When intermetallic Ru3Co2 [I4/mmm, tetragonal] (+1.2% [001] uniaxial strain) is calculated with PET-OMat-S (machine-learned potential), the strain-induced change in total energy is 1.222 meV atom⁻¹ and the stress along the uniaxial loading direction (positive for tension) is 2.495 GPa.
We ran HSE12s on YRu2GaC [Cmcm] and found that its density of states within about 0.2 eV of the Fermi energy is 0.626 states/eV per atom.
We ran RPA@r2SCAN on arsenic pentaselenide [C2/m, monoclinic] (remark: doubtful: it includes the strain energy of another functional's geometry) and found that its heat of formation is -0.02 eV atom⁻¹.
We ran MACE-MPA-0 (machine-learned potential) on Mg7Se5Te2 [R3m, rhombohedral] and found that its second-order elastic constant C44 is 13.60 GPa, its Poisson's ratio from the Hill-averaged bulk and shear moduli is 0.341, its speed of sound (longitudinal, polycrystalline) is 4.500 km/s, its vt (polycrystal) is 2.213 km/s and its elastic Debye temperature θD is 240.7 K.
We ran DFT (PBEsol) on MoCo5 [Cmmm] (on the lattice of FeCo5) and found that its speed of sound (longitudinal, polycrystalline) is 6.679 km/s, its vt (polycrystal) is 3.743 km/s and its elastic Debye temperature θD is 565.2 K.
We ran r2SCAN+D3(BJ) on P2Te3 [P-3m1, trigonal] (fixed As2Te3 cell) and found that its calculated energy gap is 0.00 eV.
We ran MS-PBEl on intermetallic Ti3MoCo2 [P-3m1, trigonal] (remark: doubtful: it includes the strain energy of another functional's geometry) and found that its heat of formation is -0.35 eV atom⁻¹.
We ran PET-OMat-S (machine-learned potential) on FeLiC2O6 [R-3, rhombohedral] (remark: not the ground state) and found that its volume is 9.7 Å³ per atom.
Measurements on NbSn2 (Fddd) find a volume of 22.19 Å³/atom (diffraction). We ran r2SCAN meta-GGA on intermetallic NbSn2 [P6_422, hexagonal] and found that its volume is 20.7 Å³ per atom.
When intermetallic CrPt12Sn3 [P4/mmm, tetragonal] is calculated with optPBE-vdW (remark: doubtful: it includes the strain energy of another functional's geometry), the heat of formation is -0.27 eV atom⁻¹.
We ran rSCAN on YCoZn4 [F-43m] (at 10 GPa) and found that its electron effective mass m* is 0.71 m0.
When Sb2AlPAs2 [P3m1, trigonal] (P = 3 GPa) is calculated with DFT (PBEsol), the volume is 25.6 Å³ per atom.
We ran DFT (PBEsol) on ordered Sn0.375Ge0.3125Si0.3125 [P3m1, trigonal] (under biaxial strain of +2% in the (0001) plane) and found that its strain-induced change in total energy is 8.617 meV atom⁻¹ and its average in-plane stress (tensile positive) is 2.665 GPa.
When intermetallic Co3Ga [I4/mmm, tetragonal] (fixed Rh3Ga cell) is calculated with r2SCAN meta-GGA, the magnetic moment per atom is 1.29 μ_B/atom.
When intermetallic MnPt4Cd3 [Pmmm, orthorhombic] is calculated with MACE-MPA-0 (machine-learned potential), the incompressibility is 146 GPa.
When LuSiO [R-3m] (+1.12% shear strain between [11-20] and [1-100]) is calculated with r2SCAN-L (remark: doubtful), the electron effective mass m* is 0.78 m0.
We ran vdW-DF-cx on intermetallic YCoIn [C2/m, monoclinic] and found that its density of states within about 0.2 eV of the Fermi energy is 0.923 states/eV per atom.
When intermetallic Co5Pt6 [Immm, orthorhombic] is calculated with r2SCAN meta-GGA, the density of states within about 0.4 eV of the Fermi energy is 0.838 states/eV per atom, the spin polarization ratio near the Fermi energy is -58.23 %, the Hill shear modulus is 77.17 GPa, the Young's modulus E in the Hill approximation is 205.0 GPa, the largest single-site spin moment (m_max) is 2.212 Bohr magnetons and the Poisson's ratio from the Hill-averaged bulk and shear moduli is 0.328.
We ran DFT (PBEsol) on ordered Mg0.5Cd0.5S0.5Se0.25Te0.25 [Amm2, orthorhombic] and found that its heat of formation is -0.85 eV atom⁻¹.
When ScInGaCoO6 [R3] is calculated with PET-OMat-S (machine-learned potential), the volume is 10.9 Å³ per atom.
We ran r2SCAN meta-GGA on intermetallic Ir7Ga [Fm-3m, cubic] and found that its speed of sound (longitudinal, polycrystalline) is 5.382 km/s, its vt (polycrystal) is 3.051 km/s and its elastic Debye temperature θD is 417.4 K.
We ran HSE06 hybrid DFT on LaZnHfAs3 [P21/m] (-1.2% uniaxial strain along [001]) and found that its density of states within about 0.4 eV of the Fermi energy is 0.084 states/eV per atom.
We ran PBEsol+SOC on VCo7 [P-6m2] (remark: doubtful) and found that its density of states within about 0.2 eV of the Fermi energy is 0.988 states/eV per atom, its largest single-site spin moment (m_max) is 1.443 Bohr magnetons and its largest single-atom μ_orb (magnitude) is 0.064 Bohr magnetons.
We ran DFT (PBEsol) on Zn6GeO8 [Fm-3m, cubic] (P = 6 GPa) and found that its density of states within about 0.4 eV of the Fermi energy is 0.215 states/eV per atom.